Computed values

W4C3 [R-3m] / DFT-PBEsol / DOS near EF (about ±0.2 eV) 0.507 states/eV per atom
hcp Ni [P6₃/mmc], at a pressure of 4.5 GPa / DFT-PBEsol / DOS near EF (about ±0.2 eV) 1.959 states/eV per atom / near-EF spin polarization -83.02 % / maximum local spin moment 0.635 μ_B [expt.: Ni (Fm-3m) at ambient pressure: ordered moment 0.6 μB (for Ni, reduced to saturation at 0 K)]
Li1 Mg7 [P6̄m2], -0.5% isotropic strain within the (0001) plane / DFT-PBEsol / DOS near EF (about ±0.2 eV) 0.389 states/eV per atom / strain-induced change in total energy 0.462 meV per atom / avg. in-plane stress (+ = tension) -0.416 GPa
As4 Hg2 In1 V1 [I4̄] / DFT-PBE / DOS near EF (about ±0.2 eV) 0.288 states/eV per atom
potarite (PdHg) [P4/mmm], +1.5% biaxial strain in the (001) plane / WC / DOS near EF (about ±0.2 eV) 0.338 states/eV per atom / average band velocity magnitude at EF 8.285 10⁵ m/s / avg. in-plane stress (+ = tension) 1.121 GPa
La2 Mn1 O6 Ti1 [Fm3̄m] / DFT-PBEsol / DOS near EF (about ±0.2 eV) 0.294 states/eV per atom / near-EF spin polarization -95.84 %
Cu1 S1 [P4₂/mmc], uniaxially strained by -3% along [110] / DFT-PBEsol / DOS near EF (about ±0.2 eV) 0.376 states/eV per atom / average band velocity magnitude at EF 6.482 10⁵ m/s / strain-induced change in total energy 0.137 meV per atom / uniaxial stress (tension positive) -0.086 GPa
rock-salt InSe / PBEsol+D3(BJ) / DOS near EF (about ±0.2 eV) 0.456 states/eV per atom / average band velocity magnitude at EF 9.230 10⁵ m/s / energy per atom referenced to the P63/mmc structure -14.54 meV per atom
Hf1 Mo2 N3 [P3̄m1], in the HfTa₂N₃ lattice / SCAN / DOS near EF (about ±0.2 eV) 0.547 states/eV per atom
Al4 Cu1 Pt1 [Cmmm] / DFT-r2SCAN / DOS near EF (about ±0.2 eV) 0.310 states/eV per atom
Al1 As2 B3 N2 [R3m] / DFT-PBEsol / DOS near EF (about ±0.2 eV) 0.041 states/eV per atom
CrMnB8 [C2/m] / DFT-PBE / DOS near EF (about ±0.2 eV) 0.160 states/eV per atom / near-EF spin polarization 27.09 % / maximum local spin moment 0.622 μ_B
Co [Fm-3m] / DFT-r2SCAN / DOS near EF (about ±0.2 eV) 0.645 states/eV per atom / average band velocity magnitude at EF 5.397 10⁵ m/s / near-EF spin polarization -60.73 % / Voigt–Reuss–Hill shear modulus 105.2 GPa / VRH Young's modulus 270.6 GPa / C11 283.0 GPa [expt.: Young's modulus 199.7 GPa (β (fcc), 298 K), C11 225 GPa (298 K); Co (P63/mmc): shear modulus 79.3 GPa]
Ag1 In1 Ti2 [P4mm], uniaxially strained by +1% along [100] / DFT (LDA) / DOS near EF (about ±0.2 eV) 0.946 states/eV per atom / average band velocity magnitude at EF 2.694 10⁵ m/s / strain-induced change in total energy -1.274 meV per atom / uniaxial stress (tension positive) -1.667 GPa
Hf1 Pt1 Se4 [C2/m], -0.8% isotropic strain within the (100) plane / DFT (LDA) / DOS near EF (about ±0.2 eV) 0.200 states/eV per atom / strain-induced change in total energy 1.023 meV per atom / avg. in-plane stress (+ = tension) -0.874 GPa
ordered In₀.₇₅Ga₀.₂₅Bi [Cm] / r2SCAN+rVV10 (remark: doubtful) / DOS near EF (about ±0.2 eV) 0.073 states/eV per atom